Calculated properties

| Crystal | Space group | System | measured | Method | Mean atomic volume [Å^3/atom] |
|---|---|---|---|---|---|
| InGaAlAs3 | Pm | 1 + 1 superlattice | - | PBEsol | 24.6 |
| Pb$_{2}$BiTaO$_{6}$ | Amm2, No. 38 | - | - | PBEsol | 16.6 |
| PdPtGeSi | P2$_{1}$, No. 4 | (2,2) superlattice | - | MACE-MPA-0 (machine-learned potential) | 15.8 |
| In2GaAs3 | I-4m2 | - | - | PET-OMat-S (machine-learned potential) | 27.7 |
| K$_{2}$SnGeSb$_{2}$ | P3m1, No. 156 | (1,1) superlattice | - | r²SCAN | 34.5 |
| HfCo$_{2}$ | Fd-3m, No. 227 | - | volume = 13.68 Å³/atom (diffraction) | r²SCAN | 13.0 |
| A15 Ta$_{3}$Sb | - | - | volume = 18.24 Å³/atom (diffraction) | PBE | 18.6 |
| WSiC$_{2}$ | P6$_{3}$mc, No. 186 | - | - | PBE | 11.8 |
| GaAlSbAs | Cm, No. 8 | (4,4) superlattice | - | PBEsol | 25.8 |
| Nb$_{2}$CN | P-6m2, No. 187 | (4,4) superlattice | - | MACE-MPA-0 (machine-learned potential) | 11.3 |
| GaSc$_{2}$N$_{3}$ | P-3m1, No. 164 | - | - | LDA | 10.3 |
| FeCoPd | P3m1, No. 156 | - | - | PBEsol | 12.3 |